Simulation summary

formula; space group; system; method; cell volume per atom [Å^3/atom]; experimental value
cubic dicalcium stannide; -; -; DFT (r2SCAN); 35.8; -
Co2 Fe1 Ir2; #160; -; DFT (r2SCAN); 12.8; -
Ag3 K1 S3 Zn1; #188; -; r²SCAN+rVV10; 22.6; -
bismuth monobromide; #12; -; DFT (PBE); 41.0; -
In1 K1 S2; #122; -; DFT (PBE); 30.3; In1 K1 S2 (C2/c): volume 27.91 Å³/atom (diffraction)
LuTiSiH; P4/nmm; -; DFT (r2SCAN); 14.8; -
Al3 P1 Se3; #7; -; DFT (r2SCAN); 23.6; -
Al2 Pt1 Th1; #63; no spin; DFT (r2SCAN); 20.1; -